Calculated properties

When SrCdO2 [P4/mmm] is calculated with r2SCAN+rVV10, the D(E) averaged from about 0.2 eV below to about 0.2 eV above EF is 0.072 states/eV per atom.
When ordered Al0.5Ga1.5O3 [R3, #146] (biaxially strained by +3% in the (0001) plane) is calculated with PET-OMat-S (machine-learned potential), the elastic strain energy is 23.17 meV atom⁻¹ and the average of the two in-plane principal stresses (tension taken as positive) is 12.27 GPa.
We ran DFT (r2SCAN) on GaAl2InO6 [R3, #146] and found that its lattice constant a is 5.026 Å, its lattice parameter c is 13.41 Å, its density ρ is 5.678 g/cm³, its avg. NN distance rNN is 1.920 Å, its shortest Al–neighbor distance in the first coordination shell is 1.886 Å and its largest Al–ligand distance in the first coordination shell is 2.003 Å.
We ran rigid-ion Morse (force field) on fluorite-type SnO2 (remark: without LO-TO splitting) and found that its highest Γ-point phonon frequency is 660 cm⁻¹. In the lab, SnO2 (rutile (cassiterite), P42/mnm) shows a highest zone-centre phonon of 773 cm⁻¹ (Raman).
When Ti6FeTeS [P-6, #174] is calculated with PET-OMat-S (machine-learned potential), the polycrystalline shear modulus in the Voigt-Reuss-Hill approximation is 54.02 GPa, the Young's modulus E in the Hill approximation is 142.1 GPa, the stiffness matrix element C11 is 196.6 GPa, the stiffness matrix element C12 is 103.3 GPa, the stiffness matrix element C13 is 91.29 GPa and the stiffness matrix element C33 is 188.0 GPa.
When PdSi [Cmmm, #65] (constrained to the TiSi lattice) is calculated with DFT-PBEsol, the D(E) averaged from about 0.2 eV below to about 0.2 eV above EF is 0.460 states/eV per atom.
When AlPO4 [Pnma] is calculated with DFT (r2SCAN), the average volume per atom is 9.8 Å^3/atom. Experimentally, AlPO4 (P3121) has a volume of 12.86 Å³/atom (diffraction).
We ran DFT (r2SCAN) on HfWO4 [P4/mmm, #123] and found that its D(E) averaged from about 0.2 eV below to about 0.2 eV above EF is 0.725 states/eV per atom.
We ran DFT-PBE on wurtzite Si0.5Ge0.5 and found that its theoretical band-gap energy is 0.38 eV. As measured, Si0.5Ge0.5 (alloy, amorphous) has an optical gap of 1.43 eV (film, hydrogenated a-Si,Ge:H, about 50 at.% Ge, magnetron sputtered, Tauc plot).
We ran DFT-PBEsol on B3PSb2 [P3m1] (+1% biaxial strain in the (0001) plane) and found that its theoretical smallest direct gap is 0.808 eV.
We ran PET-OMat-S (machine-learned potential) on BeZn3Te4 [P3m1] (remark: without LO-TO splitting) and found that its highest Γ-point phonon frequency is 450 cm⁻¹.
When WHfS3Te [P3m1, #156] (at 2 gigapascals) is calculated with AM05, the D(E) averaged from about 0.2 eV below to about 0.2 eV above EF is 0.384 states/eV per atom.
We ran DFT-PBE on LiMnPO4 [Pnma] (-2.4% biaxial strain in the (001) plane) (remark: doubtful) and found that its CBM effective mass is 4.20 m0.
We ran MEAM (force field) on hcp Fe [P63/mmc] (+0.5% biaxial strain in the (0001) plane) (remark: without LO-TO splitting) and found that its highest Γ-point phonon frequency is 258 cm⁻¹.
We ran DFT-PBEsol on C15 ZrZn2 [Fd-3m] (-3% uniaxial strain along [001]) (remark: doubtful) and found that its average Poisson strain is 0.917 %.
We ran r2SCAN+D3(BJ) on HfTiS4 [P-3m1] (-2% biaxial strain in the (0001) plane) and found that its average volume per atom is 20.0 Å^3/atom.